Computed values

Calculations on tetragonal BeZnGe2N4 (space group I-4) (at 1.5 GPa) with r2SCAN meta-GGA yield an a of 4.340 Å, a c lattice constant of 8.629 Å, a calculated density of 5.633 g/cm^3, an average nearest-neighbor distance of 1.837 Å, a distance from beryllium to the closest atom in its first coordination shell of 1.795 Å and a maximum first-shell Be–neighbour separation r_max of 1.795 Å.
Calculations on Zr2S3Te (space group P3m1) (-1% biaxial strain in the (0001) plane) with r²SCAN+rVV10 yield an a of 3.707 Å, a c lattice constant of 12.32 Å, a calculated density of 4.600 g/cm^3, an average nearest-neighbor distance of 2.614 Å, a distance from sulfur to the closest atom in its first coordination shell of 2.530 Å and a maximum first-shell S–neighbour separation r_max of 2.577 Å.
Calculations on L12 Ni3Sn (space group Pm-3m) with r2SCAN meta-GGA yield an a of 3.688 Å, a calculated density of 9.757 g/cm^3, an average nearest-neighbor distance of 2.608 Å and an average bond length from Ni to its 12 closest atoms of 2.608 Å. Measurements on it find a = 3.735 Å (diffraction).
Calculations on ReO3-type TiF3 with r2SCAN meta-GGA yield an a of 3.911 Å, a calculated density of 2.910 g/cm^3 and an average nearest-neighbor distance of 1.956 Å. Experimentally, TiF3 (hexagonal, R-3c) has a density of 2.98 g/cm³ (298 K).
With r2SCAN meta-GGA, we obtain for tetragonal B2NP (space group I-42d) (at 6 GPa) an a of 4.084 Å, a c lattice constant of 8.056 Å, a calculated density of 3.293 g/cm^3, an average nearest-neighbor distance of 1.701 Å, a distance from boron to the closest atom in its first coordination shell of 1.629 Å and a maximum first-shell B–neighbour separation r_max of 1.629 Å.
With r2SCAN meta-GGA, we obtain for tetragonal Co2PdSi2 (space group P4/mbm) an a of 6.626 Å, a c lattice constant of 2.624 Å, a calculated density of 8.084 g/cm^3 and an average nearest-neighbor distance of 2.377 Å.
With r2SCAN meta-GGA, we obtain for cubic Ta6GaSb (space group Pm-3) an a of 5.224 Å, a calculated density of 14.88 g/cm^3 and an average nearest-neighbor distance of 2.680 Å.
Calculations on monoclinic Pt2Pd2Ag (space group C2/m) with r2SCAN meta-GGA yield an a of 4.905 Å, a lattice parameter b of 13.79 Å, a c lattice constant of 2.768 Å, a calculated density of 15.28 g/cm^3, an average nearest-neighbor distance of 2.727 Å and an average bond length from Ag to its 12 closest atoms of 2.806 Å.
Calculations on tetragonal ordered Sr0.75Ca0.25Br2 (space group I4/mmm) (+3% uniaxial strain along [001]) with HSE06 hybrid DFT yield an a of 7.314 Å, a c lattice constant of 15.14 Å, a calculated density of 3.865 g/cm^3, an average nearest-neighbor distance of 3.172 Å, a distance from bromine to the closest atom in its first coordination shell of 3.155 Å and a maximum first-shell Br–neighbour separation r_max of 3.846 Å.
Calculations on GaB3As4 (space group R3m) (at 10 GPa) with r2SCAN meta-GGA yield an a of 3.433 Å, a c lattice constant of 34.37 Å, a calculated density of 5.705 g/cm^3, an average nearest-neighbor distance of 2.064 Å and a ⟨d⟩ from the Ga site to its 4 NNs of 2.284 Å.
Calculations on pyrite-type PdN2 with r2SCAN meta-GGA yield an a of 5.015 Å, a calculated density of 7.081 g/cm^3 and an average nearest-neighbor distance of 1.555 Å.
With DFT (PBEsol), we obtain for cubic NbCo2 (space group Fd-3m) an a of 6.646 Å, a calculated density of 9.540 g/cm^3, an average nearest-neighbor distance of 2.485 Å and an average bond length from Co to its 6 closest atoms of 2.350 Å. In experiments on it, a = 6.758 Å (C15 Cu2Mg type).
Calculations on monoclinic Zr4V3CrGe4 (space group C2/m) (at 15 GPa) with r2SCAN meta-GGA yield an a of 5.127 Å, a lattice parameter b of 14.06 Å, a c lattice constant of 5.127 Å, a calculated density of 7.731 g/cm^3, an average nearest-neighbor distance of 2.573 Å and a distance from germanium to the closest atom in its first coordination shell of 2.528 Å.
Calculations on tetragonal AlB2N2P (space group I-4m2) (+3% uniaxial strain along [001]) with r2SCAN meta-GGA yield an a of 2.959 Å, a c lattice constant of 13.01 Å, a calculated density of 3.136 g/cm^3, an average nearest-neighbor distance of 1.780 Å, a distance from boron to the closest atom in its first coordination shell of 1.723 Å and a maximum first-shell B–neighbour separation r_max of 1.916 Å.
Calculations on monoclinic Co2Al2Si (space group C2/m) with r2SCAN meta-GGA yield an a of 6.691 Å, a lattice parameter b of 3.860 Å, a c lattice constant of 4.904 Å, a calculated density of 5.243 g/cm^3, an average nearest-neighbor distance of 2.366 Å and an average bond length from Si to its 6 closest atoms of 2.330 Å.
With r2SCAN meta-GGA, we obtain for V3Cr2W7 (space group Immm) (+1.2% biaxial strain in the (100) plane) an a of 4.293 Å, a lattice parameter b of 6.211 Å, a c lattice constant of 13.15 Å, a calculated density of 14.62 g/cm^3, an average nearest-neighbor distance of 2.639 Å and a distance from chromium to the closest atom in its first coordination shell of 2.638 Å.